1. ordered Cd0.2Zn0.8Se0.4Te0.6 in R3m, no. 160, -2% strain applied along the [1-100] axis: PET-OMat-S (machine-learned potential) energy relative to the unstrained structure 1.884 meV per atom, uniaxial stress (tension positive) -1.064 GPa
2. In2GaP2As in P3m1, no. 156: DFT (PBEsol) lowest ω_opt(Γ) (< 0 if imaginary) 44.39 cm-1, average κ_L at 300 K 19.98 W/(m K), in-plane (⊥ c) lattice thermal conductivity at 300 K 20.07 W/(m K), c-axis κ_lat at 300 K 19.81 W/(m K), mean κ_lat of the monoisotopic crystal at T = 300 K 20.11 W/(m K)
3. Co2NiAl3 in C2/m, no. 12: BEEF-vdW density of states N(E) averaged over approximately E_F ± 0.2 eV 0.485 states/eV per atom, G_Hill 86.13 GPa, modulus of elasticity (Hill average) 217.9 GPa, Hill-averaged Poisson ratio 0.265, longitudinal wave velocity of the polycrystalline aggregate 6.803 km s⁻¹, transverse acoustic velocity v_T in polycrystalline form 3.847 km s⁻¹
4. Sc3BiSe4Cl4 in Cm: rVV10 formation energy from the elements -1.6 eV per atom
5. Ni2Ru3 in R-3m, no. 166, lattice parameters set to Ni2Cu3 values: DFT (LDA) density of states N(E) averaged over approximately E_F ± 0.2 eV 1.260 states/eV per atom
6. hcp Ir in P63/mmc, +3.6% biaxial strain in the (11-20) plane, other dimensions held: PET-OMat-S (machine-learned potential) energy relative to the unstrained structure 79.04 meV per atom, mean biaxial stress (tension positive) 22.12 GPa
7. Fr2CuAgTiS4 in C222, -2% uniaxial strain along [010]: DFT (r2SCAN) volume per atom 27 Å3/atom
8. ordered Cd0.2Mg0.4Zn0.4S0.4Te0.6 in Cm, no. 8: r2SCAN+rVV10 average electron effective mass 0.18 mₑ
9. K2AgSb in Cmcm, no. 63, -0.75% strain applied along the [100] axis: DFT (PBEsol) volume per atom 33 Å3/atom [observed: unstrained K2AgSb (C2221): volume = 33.97 Å³/atom (diffraction)]
10. PbSi4C4Sn in P3m1, no. 156: PET-OMat-S (machine-learned potential) elastic stiffness coefficient c11 242.7 GPa, elastic stiffness coefficient c12 69.14 GPa, elastic stiffness coefficient c13 10.14 GPa, elastic stiffness coefficient c33 71.29 GPa, elastic stiffness coefficient c44 -5.72 GPa
11. SrMgAl2Ge2 in P-3m1, no. 164: DFT (PBEsol) incompressibility 50 GPa
12. SrIrCuZn in R3m, no. 160: DFT (r2SCAN) density of states N(E) averaged over approximately E_F ± 0.2 eV 0.411 states/eV per atom, average Fermi velocity 5.105 10⁵ m/s, direction-averaged ω_p 3.872 eV, unscreened plasma energy in the basal plane 4.396 eV, direction-averaged resistivity scaling figure of merit (ρ_0λ) 19.42 10⁻¹⁶ Ω m², in-plane ρλ product 15.15 10⁻¹⁶ Ω m²
13. CaPtMnSi2 in I-4m2, no. 119: MACE-MPA-0 (machine-learned potential) (remark: without LO-TO splitting) highest phonon wavenumber at q = 0 (without LO–TO splitting) 310 cm-1
14. InSbO3 in Pna21, no. 33: PBEsol+D3(BJ) (remark: doubtful: it includes the strain energy of another functional's geometry) formation energy from the elements -1.4 eV per atom
15. RbLaIn2Cl6 in R3, no. 146, +1.6% (10-10) biaxial strain: DFT (PBEsol) static relative permittivity 12
16. Ba2Zn2SiPb in Amm2, no. 38: DFT (r2SCAN) density of states N(E) averaged over approximately E_F ± 0.4 eV 0.338 states/eV per atom
17. HfZrTiSe6 in P312, at 1.5 GPa: vdW-DF-cx volume per atom 22 Å3/atom
18. Mn3Pt2 in P4/mmm, no. 123, +2% strain applied along the [100] axis: DFT (r2SCAN) (remark: not the ground state; doubtful) lowest ω_opt(Γ) (< 0 if imaginary) 52.16 cm-1
19. PbSi2Ge3 in P3m1, no. 156: DFT (PBEsol) incompressibility 62 GPa
20. gallium oxychloride in Pmmn, no. 59: MACE-MPA-0+D3(BJ) (machine-learned potential) volume per atom 16 Å3/atom
21. TaSi4C3Ge2 in Cm, no. 8: DFT (r2SCAN) avg. NN distance at the Ta site (2 neighbors) 2.097 Å
22. Si2GeC in Cm, no. 8: DFT (LDA) formation energy from the elements 0.7 eV per atom
23. ordered LaHg0.75Zn0.25 in P4/mmm, no. 123, under 8 GPa: r2SCAN+SOC volume per atom 25 Å3/atom
24. Cs4AgI3 in Cmmm, no. 65, under 2 GPa: DFT (r2SCAN) computed band gap 2.5 eV
25. In2SeBr6 in I4/m, no. 87: DFT (r2SCAN) volume per atom 31 Å3/atom
26. ordered Hf0.5Zr0.5STe in Cm, no. 8, +2% (100) biaxial strain: r2SCAN+D3(BJ) (remark: without LO-TO splitting) highest phonon wavenumber at q = 0 (without LO–TO splitting) 298 cm-1
27. Pt2CuGa in Pmmm, no. 47: hybrid DFT (HSE06) incompressibility 204 GPa
28. Ca4PCl5 in C2/m, no. 12, +2% strain applied along the [100] axis: hybrid DFT (HSE06) computed minimum direct band gap 2.850 eV
29. HgGa4Sb4Te in R3m, no. 160: hybrid DFT (HSE06) formation energy from the elements -0.2 eV per atom
30. TiTaCr4 in F-43m, no. 216, -1% (110) biaxial strain: r2SCAN+rVV10 density of states N(E) averaged over approximately E_F ± 0.2 eV 0.554 states/eV per atom, energy relative to the unstrained structure 3.185 meV per atom, mean biaxial stress (tension positive) -3.854 GPa
31. CaScLi2Ga2 in P-3m1: DFT (PBEsol) volume per atom 20 Å3/atom
32. K3ZnF6 in P-1, +1.5% biaxial strain in the (001) plane: HSE03 (remark: doubtful: a missing or small moment may come from starting with too little spin, or none) density of states N(E) averaged over approximately E_F ± 0.2 eV 0.643 states/eV per atom